Simulation summary

[r²SCAN+U+rVV10] NiMnCl4 in P21212: maximum local moment m_max = 4.45 μB, magnetization = 0.00 T, energy gain of the FM state over the most stable alternative spin configuration = -43 meV per magnetic atom
[r2SCAN meta-GGA] GdIr in Cmcm (remark: the magnetic order is undecided): maximum local moment m_max = 7.06 μB, magnetization = 0.00 T, abs((N_↑ − N_↓)/(N_↑ + N_↓)) at EF = 0.0 %, energy gain of the FM state over the most stable alternative spin configuration = -3 meV per magnetic atom
[DFT (PBE)] AgCuF8 in Imm2: maximum local moment m_max = 0.46 μB, magnetization = 0.00 T, abs((N_↑ − N_↓)/(N_↑ + N_↓)) at EF = 0.0 %, energy gain of the FM state over the most stable alternative spin configuration = -11 meV per magnetic atom
[r2SCAN meta-GGA] U2O5 in R3m: maximum local moment m_max = 0.89 μB, magnetization = 0.27 T, energy gain of the FM state over the most stable alternative spin configuration = 5 meV per magnetic atom
[DFT (PBE)] CoTi2O5 in Cmcm: maximum local moment m_max = 2.35 μB, magnetization = 0.00 T, energy gain of the FM state over the most stable alternative spin configuration = -39 meV per magnetic atom
[r2SCAN meta-GGA] Ba2TaMoO6 in P42/mmc: maximum local moment m_max = 1.27 μB, magnetization = 0.00 T, abs((N_↑ − N_↓)/(N_↑ + N_↓)) at EF = 0.0 %
[r²SCAN+U] RaCoO3 in P63/mmc (remark: the magnetic order is undecided): maximum local moment m_max = 0.98 μB, magnetization = 0.00 T, energy gain of the FM state over the most stable alternative spin configuration = 0.0 meV per magnetic atom
[r2SCAN meta-GGA] GdLuAu2 in Fm-3m: maximum local moment m_max = 7.12 μB, magnetization = 0.00 T, abs((N_↑ − N_↓)/(N_↑ + N_↓)) at EF = 0.0 %, energy gain of the FM state over the most stable alternative spin configuration = -17 meV per magnetic atom
[r²SCAN+rVV10] K2AgFeI6 in P21/c: maximum local moment m_max = 3.81 μB, magnetization = 0.00 T, energy gain of the FM state over the most stable alternative spin configuration = -48 meV per magnetic atom
[r2SCAN meta-GGA] FeCoNiP in I-4: maximum local moment m_max = 2.76 μB, magnetization = 1.02 T, abs((N_↑ − N_↓)/(N_↑ + N_↓)) at EF = 23 %, energy gain of the FM state over the most stable alternative spin configuration = 29 meV per magnetic atom
[r²SCAN+rVV10] Rb2CuF4 in P21/c: maximum local moment m_max = 0.75 μB, magnetization = 0.09 T, energy gain of the FM state over the most stable alternative spin configuration = 0.0 meV per magnetic atom
[r2SCAN meta-GGA] CsCu2F6 in I41/amd: maximum local moment m_max = 0.98 μB, magnetization = 0.00 T, abs((N_↑ − N_↓)/(N_↑ + N_↓)) at EF = 0.0 %, energy gain of the FM state over the most stable alternative spin configuration = -42 meV per magnetic atom
[r2SCAN meta-GGA] KMnO2 in Pmc21: maximum local moment m_max = 3.17 μB, magnetization = 0.00 T, energy gain of the FM state over the most stable alternative spin configuration = -77 meV per magnetic atom
[r2SCAN meta-GGA] CaNiMn2O5 in P21/m: maximum local moment m_max = 3.15 μB, magnetization = 0.00 T, energy gain of the FM state over the most stable alternative spin configuration = -39 meV per magnetic atom
[r²SCAN+U] AgNiRuO4 in P2/m: maximum local moment m_max = 1.58 μB, magnetization = 0.12 T, abs((N_↑ − N_↓)/(N_↑ + N_↓)) at EF = 95 %, energy gain of the FM state over the most stable alternative spin configuration = -108 meV per magnetic atom
[r²SCAN+U] Rb2AgNiF6 in I4/mmm: maximum local moment m_max = 1.62 μB, magnetization = 0.08 T, energy gain of the FM state over the most stable alternative spin configuration = 7 meV per magnetic atom
[r²SCAN+rVV10] AgCuF6 in R-3: maximum local moment m_max = 1.23 μB, magnetization = 0.51 T
[r2SCAN meta-GGA] GdMg5Cu2 in Immm: maximum local moment m_max = 7.22 μB, magnetization = 0.00 T, abs((N_↑ − N_↓)/(N_↑ + N_↓)) at EF = 0.0 %, energy gain of the FM state over the most stable alternative spin configuration = -16 meV per magnetic atom
[PBE+U] NiTeO4 in I41md: maximum local moment m_max = 1.70 μB, magnetization = 0.00 T, abs((N_↑ − N_↓)/(N_↑ + N_↓)) at EF = 0.0 %, energy gain of the FM state over the most stable alternative spin configuration = -18 meV per magnetic atom
[r²SCAN+rVV10] KMnFeF6 in F-43m: maximum local moment m_max = 4.09 μB, magnetization = 0.00 T, energy gain of the FM state over the most stable alternative spin configuration = -205 meV per magnetic atom
[r²SCAN+U+rVV10] NiPdCl4 in P21/m: maximum local moment m_max = 1.66 μB, magnetization = 0.17 T
[r2SCAN meta-GGA] TlGdCu2F8 in I422: maximum local moment m_max = 6.89 μB, magnetization = 0.60 T, energy gain of the FM state over the most stable alternative spin configuration = 0.0 meV per magnetic atom
[r2SCAN meta-GGA] Gd2RhTl8 in P4/mmm: maximum local moment m_max = 7.17 μB, magnetization = 0.00 T, abs((N_↑ − N_↓)/(N_↑ + N_↓)) at EF = 0.0 %, energy gain of the FM state over the most stable alternative spin configuration = -17 meV per magnetic atom
[r2SCAN meta-GGA] CrSb in P4/nmm: maximum local moment m_max = 3.40 μB, magnetization = 0.00 T, abs((N_↑ − N_↓)/(N_↑ + N_↓)) at EF = 0.0 %, energy gain of the FM state over the most stable alternative spin configuration = -8 meV per magnetic atom; vs experiment: CrSb (P63/mmc): ordered moment 2.48 μB (for Cr, give or take 0.13, at 1.5 K, by neutron diffraction, on a single crystal)
[r²SCAN+rVV10] K2ReBr2Cl4 in I4/mmm: maximum local moment m_max = 1.81 μB, magnetization = 0.00 T, energy gain of the FM state over the most stable alternative spin configuration = -20 meV per magnetic atom
[r2SCAN meta-GGA] Ir2ReO6 in P42/mnm (remark: the magnetic order is undecided): maximum local moment m_max = 0.65 μB, abs((N_↑ − N_↓)/(N_↑ + N_↓)) at EF = 47 %
[r2SCAN meta-GGA] Ba2CeTaO6 in C2/m: maximum local moment m_max = 0.93 μB, magnetization = 0.07 T, energy gain of the FM state over the most stable alternative spin configuration = 0.0 meV per magnetic atom
[r²SCAN+U] ZnMnO2 in P-4m2: maximum local moment m_max = 4.00 μB, magnetization = 0.00 T, energy gain of the FM state over the most stable alternative spin configuration = -107.4 meV per magnetic atom
[r²SCAN+U] MnOF in I-42d: maximum local moment m_max = 3.40 μB, magnetization = 1.44 T, energy gain of the FM state over the most stable alternative spin configuration = 7 meV per magnetic atom
[r2SCAN meta-GGA] LiFe6PdN2 in P4/mmm (remark: the magnetic order is undecided): maximum local moment m_max = 3.10 μB, magnetization = 0.00 T, abs((N_↑ − N_↓)/(N_↑ + N_↓)) at EF = 0.0 %, energy gain of the FM state over the most stable alternative spin configuration = -4 meV per magnetic atom
[DFT (PBE)] MoMn in Pm-3m: maximum local moment m_max = 1.10 μB, magnetization = 0.00 T, abs((N_↑ − N_↓)/(N_↑ + N_↓)) at EF = 0.0 %, energy gain of the FM state over the most stable alternative spin configuration = -27 meV per magnetic atom
[r²SCAN+rVV10] Na2NiSe2 in C2/m: maximum local moment m_max = 1.21 μB, magnetization = 0.00 T, energy gain of the FM state over the most stable alternative spin configuration = -54 meV per magnetic atom